Calculated properties

| Formula | Space group | System | Method | Remark | Atomic volume [A^3/atom] | measured |
|---|---|---|---|---|---|---|
| NiFePt2 | Imm2, no. 44 | - | EAM (force field) | doubtful: it relaxed to a cell whose proportions differ from the given one's by over 8% | 12.2 | - |
| AlMo4W2Ti | R3m, no. 160 | +2% [0001] uniaxial strain | GGA-PBEsol | - | 15.4 | - |
| Na6PO5Br | F-43m, no. 216 | - | GGA-PBEsol | - | 16.0 | - |
| CSe2 | R-3m | - | r²SCAN+D3(BJ) | - | 30.0 | - |
| BiSn2Ag6Ni3 | P3m1, no. 156 | - | PET-OMat-S (machine-learned potential) | - | 18.0 | - |
| LiH2OCl | Pmma, no. 51 | - | WC | - | 11.1 | LiH2OCl (Cmcm): volume 11.26 Å³/atom (173 K, diffraction) |
| SnSr2I6 | R-3m, no. 166 | at a pressure of 3 GPa | r²SCAN+D3(BJ) | - | 38.2 | - |
| beta-tetrathiafulvalene (C6H4S4) | - | - | HSE06+D3(BJ) | doubtful: the cell isn't fully relaxed | 14.1 | volume 14.46 Å³/atom (100 K, diffraction) |
| half-Heusler NiYSb | - | +0.8% equibiaxial strain in (001) | r²SCAN | - | 21.4 | unstrained NiYSb (F-43m): volume 20.96 Å³/atom (diffraction) |
| Al5PtCo2Ir2 | C2/m, no. 12 | - | GGA-PBEsol | - | 12.9 | - |
| quartz (silica) | P3_221, no. 154 | - | GGA-PBEsol | - | 12.9 | volume 12.56 Å³/atom (diffraction) |
| Hf5ZrZn2O2 | Amm2 | at 4 GPa | GGA-PBEsol | - | 15.6 | - |
| PdY2Si | P2_1/m, no. 11 | - | r²SCAN | - | 22.7 | - |
| potassium hexafluorouranate(IV) | P-62m, no. 189 | - | SevenNet-0 (machine-learned potential) | - | 16.1 | volume 15.49 Å³/atom (diffraction) |
| MnS5F | C2, no. 5 | - | rev-vdW-DF2 | - | 19.5 | - |
| GaAu2NiSc4 | R-3m, no. 166 | - | HSE | - | 18.5 | - |